First-principles data

Crystal, Space group, observed, Functional, Electronic dielectric permittivity εel (r2SCAN meta-GGA)
SrCaTiO4, I4mm, -, r2SCAN, 4.60
TlAgSe, P4/nmm, -, r2SCAN, 12.73
TlLaS2, R-3m, -, r2SCAN, 6.37
Ca2IClF2, P4mm, -, r2SCAN, 3.29
Sr3CdZn5O9, Cc, -, r2SCAN, 3.89
rock salt lithium hydride, -, "electronic permittivity 3.6 (NaCl type, infrared reflectivity oscillator fit)", r2SCAN, 3.89
KAlTe2, I4/mcm, -, r2SCAN, 5.71
CsI, Fm-3m, "CsI (CsCl type, Pm-3m): electronic permittivity 3.03", r2SCAN, 2.69
lutetium oxide iodide, P4/nmm, -, r2SCAN, 4.61
Pb2BrCl3, R3m, -, r2SCAN, 4.49
Be10P2Se7, P3m1, -, r2SCAN, 6.25
HfZrSe4S2, Pm, -, r2SCAN, 9.20
Sc2(CN2)3, R32, -, r2SCAN, 4.36
cesium aluminum bromide, Pnma, -, r2SCAN, 2.76
KAg2PS4, I-42m, -, r2SCAN, 5.36
CaZr(BO3)2, R-3, -, r2SCAN, 3.29
tetragonal spinel dizinc titanate, -, -, r2SCAN, 4.86
clinopyroxene CaMgGe2O6, -, -, r2SCAN, 3.20
Zn2Sb3Br, C2/c, -, r2SCAN, 10.21
Ra2SrI6, Immm, -, r2SCAN, 3.53
HfNI, Pmmn, -, r2SCAN, 5.56
NiAs-type baria, P63/mmc, BaO (Fm-3m): electronic permittivity 3.9 (square of refractive index), r2SCAN, 4.03
PbBr2Cl2, C2/m, -, r2SCAN, 4.54
lithium metavanadate, C2/m, -, r2SCAN, 4.29
Na2ZnSnO4, P2/m, -, r2SCAN, 3.45
KH, Fm-3m, -, r2SCAN, 2.58
LaTiTaO6, P321, -, r2SCAN, 5.00
rutile germanium(IV) oxide, P42/mnm, electronic permittivity 4.4 (along c), r2SCAN, 4.05
Na2CuP, Cmcm, -, r2SCAN, 8.92
rock salt barium monosulfide, -, electronic permittivity 4.64 (rock-salt), r2SCAN, 4.41
CsYTe2, R-3m, -, r2SCAN, 5.81
barium calcium carbonate, R32, -, r2SCAN, 2.65